Calculated properties

When ordered Hf0.5Zr0.5O2(010) surface in Pmmn, No. 59 (7.1 Å thick layer) is calculated with PBE0@PBE, the computed Eg is 6.1 eV.
We ran GGA-PBE on CsI3(001) surface in Pnma, No. 62 (5.2 Å thick layer) and found that its CBM depth below vacuum is 4.0 eV.
We ran GGA-PBE on Si_In in ordered In0.5Al0.5P0.5Sb0.5 in Pmm2, No. 25 (substitution level 1/8) and found that its a-axis lattice constant is 4.211 Å, its b lattice parameter is 4.342 Å, its lattice constant c is 6.037 Å, its mean dopant-site bond length (CN = 4) is 2.495 Å and its relative variation of the volume per atom is -1.312 %.
We ran r2SCAN+rVV10 on Si_N (site 1 of 2) in BN in P-6m2, No. 187 (substitution level 1/24) and found that its computed largest Eg near the Fermi energy is 1.830 eV and its computed E_gap (HOMO-LUMO) is 1.183 eV. As measured, undoped BN (P-6m2) has an optical gap of 6.04 eV (deep-UV cryogenic micro-photoluminescence of the exciton).